DFT results

compound & symmetry & system & theory & remark & top optical phonon [cm-1] & measured \\
\hline
ZnSr2O3 & #71 & - & r2SCAN & without LO-TO splitting & 457 & - \\
zinc-blende CdTe & #216 & - & PBEsol & without LO-TO splitting & 141 & highest zone-centre phonon 141 cm⁻¹ (Raman scattering) \\
ScLu2Li3Se6 & #162 & - & MACE-MPA-0 (machine-learned potential) & without LO-TO splitting & 295 & - \\
2H-BaNiO3 & P63/mmc & - & SevenNet-0 (machine-learned potential) & without LO-TO splitting & 540 & - \\
Al2Ga2InAs5 & #44 & - & PBEsol & without LO-TO splitting & 354 & - \\
Sn3HgPb2Se6 & #12 & -1% uniaxial strain along [010] & PBEsol & without LO-TO splitting & 151 & - \\
Sn2Mg2P3As & #5 & +2.25% biaxial strain in the (001) plane & HSE06 & without LO-TO splitting & 348 & - \\
HfAg3NaS4 & #215 & +2.25% shear strain between [001] and [110] & r2SCAN & without LO-TO splitting & 368 & - \\
Al6AuCa & #123 & - & HSE06 & without LO-TO splitting & 416 & - \\
NbLiO2 & #194 & -1% uniaxial strain along [11-20] & r2SCAN & without LO-TO splitting & 720 & - \\
Sc4AuAg3 & P4/mmm & - & PBEsol & without LO-TO splitting & 230 & - \\
Cd2Sn2As2BiSb & #5 & -1.2% uniaxial strain along [100] & SevenNet-l3i5+D3(BJ) (machine-learned potential) & without LO-TO splitting & 200 & - \\
ordered Ge0.5Si2.5C & #38 & at 1.5 GPa & PBEsol & without LO-TO splitting & 659 & - \\
RhAsSe & #29 & - & r2SCAN & without LO-TO splitting & 285 & - \\
Ta2BaF6 & #162 & on the lattice of BaV2F6 & PBEsol & without LO-TO splitting & 441 & - \\
hexagonal Co2Ge & P63/mmc & - & HSE06 & without LO-TO splitting & 327 & - \\
PbCd4S3Se2 & #44 & - & PBEsol & without LO-TO splitting & 273 & - \\
Tl2Li2STe3 & #5 & -1% biaxial strain in the (001) plane & MACE-MPA-0 (machine-learned potential) & without LO-TO splitting & 350 & - \\
Al2In4PSb5 & #156 & -1.5% biaxial strain in the (0001) plane & PET-OMat-S (machine-learned potential) & without LO-TO splitting & 313 & - \\
WVNbTi & #216 & at 6 GPa & AM05 & without LO-TO splitting & 261 & - \\
Cu2Co3Fe & #10 & - & r2SCAN & without LO-TO splitting & 288 & - \\
Zr3Lu & #25 & - & MACE-MPA-0 (machine-learned potential) & without LO-TO splitting & 119 & - \\
Al2Co3Nb & #123 & - & PBEsol & without LO-TO splitting & 386 & - \\
VLiZnO4 & #63 & at 5 GPa & r2SCAN & without LO-TO splitting & 910 & - \\
Y2CoGa3 & Cm & - & PET-OMat-S (machine-learned potential) & without LO-TO splitting & 217 & - \\
V2Mg2O7 & #12 & -1.5% biaxial strain in the (100) plane, other dimensions held & PBEsol & without LO-TO splitting & 932 & - \\
BiTeF & #156 & -0.8% uniaxial strain along [11-20] & SevenNet-0+D3(BJ) (machine-learned potential) & doubtful: it relaxed to a cell whose proportions differ from the given one's by over 8%; without LO-TO splitting & 172 & - \\
Ti3C2N & #164 & on the lattice of Zr3C2N & r2SCAN & without LO-TO splitting & 511 & - \\
HgCa & #63 & on the lattice of CaZn & r2SCAN & without LO-TO splitting & 203 & - \\
FeSc2Mg3 & #123 & - & HSE06 & without LO-TO splitting & 299 & - \\
Hg2Cd3SeTe4 & #160 & - & Stillinger-Weber (force field) & without LO-TO splitting & 233 & - \\
AgCsPo & #129 & +2% biaxial strain in the (001) plane & PET-MAD-S 1.6 (machine-learned potential) & without LO-TO splitting & 84 & - \\